In the lab, Mg (P63/mmc) shows a transverse speed of sound of 3.1 km/s (293 K) and a Debye temperature of 400 K (compiled low-temperature limit). LDA predicts that hcp Mg has an aggregate shear-wave velocity V_S of 3.530 km s⁻¹ and an elastic Debye temperature θ_D of 420.2 K. PBEsol predicts that PtPd3Ni2Si3 [Amm2] (+1% uniaxial strain along [100]) has a longest Ni bond length in the first coordination shell of 2.352 Å and an average lateral strain of -0.420 %.